compound & symmetry & system & functional & remark & result & experiment \\
\hline
BaPbZr2O6 & Amm2 & +3% biaxial strain in the (001) plane & PBEsol & - & d$_{max}$ from Zr to its first coordination shell 2.155 Å; out-of-plane strain ε$_⊥$ for the (001) orientation -2.275 % & - \\
GeSi4C5 & R3m & at 6 GPa & LDA & - & volume 10.0 Å^3/atom & - \\
SnKPBr$_2$ & P$\bar{6}$m2 & - & PBE & doubtful & electronic DOS in a window of about ±0.2 eV centered on the Fermi energy 0.684 states/eV per atom & - \\
GeBi$_2$Se$_2$Te$_2$ & - & sheet & PBEsol & doubtful & electron affinity χ 4.55 eV & - \\
GaInTe$_2$ & P$\bar{6}$m2 & - & PET-OMat-S+D3(BJ) (machine-learned potential) & - & volume 32.3 Å^3/atom & - \\
Cu$_4$Ag$_2$Ni & I4mm & pressure: 4 GPa & PET-OMat-S (machine-learned potential) & - & volume 13.0 Å^3/atom & - \\
Nb$_2$LiKO$_6$ & R3 & - & HSE06@PBE & - & computed minimum vertical band gap 4.540 eV & - \\
A-type Eu$_2$O$_3$ & - & - & PBEsol & - & volume 14.0 Å^3/atom & Eu2O3 (Ia-3): volume = 16.05 Å³/atom (diffraction) \\
Mg3ZnO4 & Pm-3m & +0.5% uniaxial strain along [110] & HSE06@PBE & - & computed electronic band gap 3.97 eV & - \\
SnGa$_2$Co$_6$Mn$_3$ & P$\bar{3}$m1 & -1.2% axial strain in the [0001] direction & CHGNet 0.3.0 (machine-learned potential) & - & strain energy 0.716 meV per atom; axial stress under uniaxial loading (tensile positive) -1.628 GPa & - \\
ZrHfSr$_2$O$_6$ & P2$_1$/c & biaxial ε$_∥$ = +2.4%, (001) plane & TASK & - & computed electronic band gap 4.88 eV & - \\
WMoO6 & Amm2 & at 1.5 GPa & PBE & without LO-TO splitting & highest Γ-point phonon frequency 954 cm^-1 & - \\
NiCo$_3$Fe$_2$ & P3m1 & - & LDA & - & net magnetic moment μ 1.74 μB/atom & - \\
NaH$_6$SeO$_6$F & R3 & - & PBE & doubtful & computed minimum vertical band gap 3.368 eV & - \\
ZnCd$_4$Mg$_2$Se$_7$ & R3m & +1% axial strain in the [0001] direction & PBEsol & - & volume 26.9 Å^3/atom & - \\
MoReSe$_4$ & Pmma & pressure: 2 GPa & optB88-vdW & - & electronic DOS in a window of about ±0.4 eV centered on the Fermi energy 0.412 states/eV per atom & - \\
1T-PtSe2 & P-3m1 & -3% biaxial strain in the (0001) plane & rev-vdW-DF2 & - & wavenumber of the lowest-lying optical phonon at the Brillouin zone centre (negative if imaginary) 169.4 cm^-1 & - \\
MoVO$_5$ & I4mm & - & PBE & - & electronic DOS in a window of about ±0.2 eV centered on the Fermi energy 0.297 states/eV per atom & - \\
NbTaY$_2$O$_8$ & P2 & - & r²SCAN & - & directionally averaged hole effective mass (harmonic mean) 1.822 m₀ & - \\
Ni$_4$GeSi$_3$ & Cmc2$_1$ & - & PET-OMat-S (machine-learned potential) & doubtful: it relaxed to a cell whose proportions differ from the given one's by over 8% & volume 12.5 Å^3/atom & - \\
Zn$_3$CdO$_4$ & Pm & biaxial ε$_∥$ = -3%, (001) plane & r²SCAN & - & computed electronic band gap 0.70 eV & Zn3CdO4 (alloy, P63mc): band gap = 2.46 eV (film, near-band-edge luminescence) \\
WTi$_2$HfN$_4$ & P3m1 & pressure: 4.5 GPa & LDA & - & electronic DOS in a window of about ±0.2 eV centered on the Fermi energy 0.509 states/eV per atom & - \\
InTe & - & sheet & r²SCAN & - & E$_{vac}$ − E$_{VBM}$ 5.65 eV & - \\
TiCrN$_2$ & P4/mmm & - & PW91 & - & electronic DOS in a window of about ±0.2 eV centered on the Fermi energy 0.338 states/eV per atom; average electron speed at the Fermi level 5.415 10⁵ m/s; DOS spin polarization near E$_F$ -13.68 %; maximum spin magnetic moment on a single atom 2.220 μ_B & - \\